Computed values

| Crystal | Symmetry | Case | Functional | Cell volume per atom [Å3/atom] | lab value |
|---|---|---|---|---|---|
| HfTi2Sn | Pmmm, No. 47 | - | rev-vdW-DF2 | 19.5 | - |
| Mg2CdZnSe4 | P-4m2, No. 115 | - | OFR2 | 25.5 | - |
| BaSb2As2O11 | R-3m, No. 166 | - | HSE06 | 15.5 | - |
| CaF2 | Fm-3m | - | LDA | 12.9 | volume = 13.59 Å³/atom (diffraction) |
| HfTiPdCu | P4mm, No. 99 | - | PBEsol | 15.7 | - |
| Cd2Mg4S5O | Cm, No. 8 | - | PBEsol | 21.2 | - |
| pseudobrookite-type Al2TiO5 | - | - | MACE-MPA-0 (machine-learned potential) | 10.5 | - |
| TlGeSbCl6 | P312 | - | OFR2 | 30.5 | - |
| InAl2B2As5 | R3m | - | r2SCAN+D3(BJ) | 20.0 | - |
| CuCd2As2O8 | P-1, No. 2 | - | r2SCAN+D3(BJ) | 13.4 | - |
| AuP2 | P2_1/c, No. 14 | - | r2SCAN | 19.2 | - |
| Sr2AuAs | Fm-3m | - | LDA | 25.4 | - |
| Ge3C | P-3m1, No. 164 | - | TPSS | 18.2 | - |
| CdNi2Si2 | I4/mmm | - | TM | 14.0 | - |
| CaRu2GeAs | I4mm | - | HISS | 17.6 | - |
| La6InAgZn4 | I4/mmm, No. 139 | -2.4% [001] uniaxial strain | PET-OMat-S (machine-learned potential) | 27.5 | - |